Computed values

According to AM05, B2 RhGa [Pm-3m, cubic] has a density of states within about 0.2 eV of the Fermi level of 0.417 states/eV per atom and a mean Fermi velocity of 4.733 10⁵ m/s.
According to DFT-PBEsol, Na2MgHgF6 [R3] (-0.5% uniaxial strain along [1-100]) has a volume of 13.4 Å³/atom.
According to DFT-HSE06, yttrium vanadate (YVO<sub>4</sub>) [I4<sub>1</sub>/amd, tetragonal] has a lattice constant a of 7.124 Å, a lattice constant c of 6.262 Å, a density of 4.261 g/cm³, a mean distance to the nearest neighbour of 1.797 Å, a shortest distance from Y to its first shell of neighbours of 2.309 Å and a longest distance from Y to its first shell of neighbours of 2.428 Å. Experiment gives it a = 7.12, c = 6.289 Å (diffraction) and a density of 4.23 g/cm³ (single crystal, 300 K).
According to HISS, SrRuO<sub>4</sub>F [C2/m, monoclinic] (at the lattice parameters of CaRuO<sub>4</sub>F) (remark: doubtful) has a calculated band gap of 2.17 eV.
According to DFT-PBEsol, HfV<sub>2</sub>Al<sub>3</sub>In [Fmm2, orthorhombic] has a formation energy of -0.21 eV/atom.
At the DFT-r2SCAN level, Pt3In [P63/mmc] shows a resistivity at 300 K of 38.5 μΩ cm.
At the TASK level, Mg<sub>5</sub>OTe<sub>4</sub> [I-4m2, tetragonal] shows a calculated band gap of 4.02 eV.
At the DFT-r2SCAN level, TiV2Ru [Immm] shows an electron-phonon coupling constant λ of 0.269 and an electrons' mean free path at 300 K of 10.82 nm.